{"formula": "TaCo3", "sg": "Fmmm", "expt.": "TaCo3 (Pm-3m): volume 12.36 Å³/atom (diffraction)", "xc": "MACE-MPA-0 (machine-learned potential)", "volume [Å³/atom]": 12.3}
{"formula": "CsSrAlI6", "sg": "P312", "xc": "r2SCAN", "volume [Å³/atom]": 51.1}
{"formula": "Zr3S5Se", "sg": "R3", "xc": "BEEF-vdW", "volume [Å³/atom]": 25.3}
{"formula": "Zr2N2O", "sg": "I4/mmm", "xc": "PET-MAD-S 1.6 (machine-learned potential)", "volume [Å³/atom]": 17.8}